Computed values

Task: estimate the PET-OMat-S (machine-learned potential) result for ordered In0.5Ga0.5Sb (space group Cm) (remark: without LO-TO splitting).
Answer: maximum zone-center phonon frequency (no LO-TO splitting) 128 cm-1

Q: What does PBEsol give for Fe2PtNi intermetallic (space group Pmmm) (remark: without LO-TO splitting)?
A: The maximum zone-center phonon frequency (no LO-TO splitting) is 259 cm-1.

Task: estimate the MEAM (force field) result for FeNi4 intermetallic (space group Immm) (remark: without LO-TO splitting).
Answer: maximum zone-center phonon frequency (no LO-TO splitting) 312 cm-1

Task: estimate the PET-MAD-S 1.6 (machine-learned potential) result for Ta2Nb3N5 (space group Amm2) (remark: without LO-TO splitting).
Answer: maximum zone-center phonon frequency (no LO-TO splitting) 747 cm-1

Q: What does MACE-MPA-0 (machine-learned potential) give for In2GaSb3 (indium gallium antimonide) (space group Imm2) (remark: without LO-TO splitting)?
A: The maximum zone-center phonon frequency (no LO-TO splitting) is 196 cm-1.

Task: estimate the PBE result for YScN2 (yttrium scandium nitride) (space group C2/m) (remark: without LO-TO splitting).
Answer: maximum zone-center phonon frequency (no LO-TO splitting) 596 cm-1

Q: What does PBE+D3(BJ) give for a two-dimensional crystal of beta-indium monoselenide (layer number N = 1) (remark: without LO-TO splitting)?
A: The maximum zone-center phonon frequency (no LO-TO splitting) is 226 cm-1.

Task: estimate the PET-OMat-S (machine-learned potential) result for Au2Cu3 intermetallic (space group C2/m) (remark: without LO-TO splitting).
Answer: maximum zone-center phonon frequency (no LO-TO splitting) 201 cm-1

Q: What does Stillinger-Weber (force field) give for Cd2HgS2Te (space group P3m1) (remark: without LO-TO splitting)?
A: The maximum zone-center phonon frequency (no LO-TO splitting) is 351 cm-1.

Q: What does PBEsol give for MgGaN (space group P4/nmm) (remark: without LO-TO splitting)?
A: The maximum zone-center phonon frequency (no LO-TO splitting) is 753 cm-1.

Q: What does PBE give for VCoSi (space group F-43m) (remark: without LO-TO splitting)?
A: The maximum zone-center phonon frequency (no LO-TO splitting) is 358 cm-1.

Task: estimate the SevenNet-0 (machine-learned potential) result for Co3ZnSi5 (space group P3m1) (remark: without LO-TO splitting).
Answer: maximum zone-center phonon frequency (no LO-TO splitting) 348 cm-1

In the lab, AgGaO2 (3-layer polytype, R-3m) shows a highest zone-centre phonon of 674 cm⁻¹ (powder, Raman).
Q: What does SevenNet-0 (machine-learned potential) give for AgGaO2 (space group P3m1) (remark: without LO-TO splitting)?
A: The maximum zone-center phonon frequency (no LO-TO splitting) is 724 cm-1.

Task: estimate the PET-OMat-S+D3(BJ) (machine-learned potential) result for ZrSnS4 (space group P2/m) (remark: without LO-TO splitting).
Answer: maximum zone-center phonon frequency (no LO-TO splitting) 332 cm-1

Q: What does PET-OMat-S (machine-learned potential) give for AuInTe2 (space group P3m1) (remark: without LO-TO splitting)?
A: The maximum zone-center phonon frequency (no LO-TO splitting) is 159 cm-1.

Q: What does PET-OMAD-S (machine-learned potential) give for ordered PbS0.5Se0.5 (space group C2/m) (remark: without LO-TO splitting)?
A: The maximum zone-center phonon frequency (no LO-TO splitting) is 194 cm-1.

Q: What does SevenNet-l3i5 (machine-learned potential) give for titanium orthosilicate (TiSiO4) (space group Cmmm) (remark: without LO-TO splitting)?
A: The maximum zone-center phonon frequency (no LO-TO splitting) is 794 cm-1.

Task: estimate the MACE-MPA-0+D3(BJ) (machine-learned potential) result for ordered Hf0.5Ti0.5SiC2 (space group P3m1) (remark: without LO-TO splitting).
Answer: maximum zone-center phonon frequency (no LO-TO splitting) 705 cm-1

Task: estimate the SevenNet-l3i5 (machine-learned potential) result for W2MoSi6 (tungsten molybdenum silicide) (space group C222) (remark: without LO-TO splitting).
Answer: maximum zone-center phonon frequency (no LO-TO splitting) 350 cm-1

Task: estimate the MACE-MPA-0 (machine-learned potential) result for TiTaNbC3 (titanium tantalum niobium carbide) (space group I4mm) (remark: without LO-TO splitting).
Answer: maximum zone-center phonon frequency (no LO-TO splitting) 658 cm-1

Task: estimate the PET-OMat-S (machine-learned potential) result for Pt3Ni4 intermetallic (space group C2/m) (remark: without LO-TO splitting).
Answer: maximum zone-center phonon frequency (no LO-TO splitting) 249 cm-1

Task: estimate the SevenNet-0 (machine-learned potential) result for HfZrN (space group Cmmm) (remark: without LO-TO splitting).
Answer: maximum zone-center phonon frequency (no LO-TO splitting) 477 cm-1

Q: What does PBE give for Ti2NP (space group R-3m) (remark: without LO-TO splitting)?
A: The maximum zone-center phonon frequency (no LO-TO splitting) is 508 cm-1.

Q: What does PBE+D3(BJ) give for Sn3ZnO4 (tin zinc oxide) (space group Pmm2) (remark: without LO-TO splitting)?
A: The maximum zone-center phonon frequency (no LO-TO splitting) is 530 cm-1.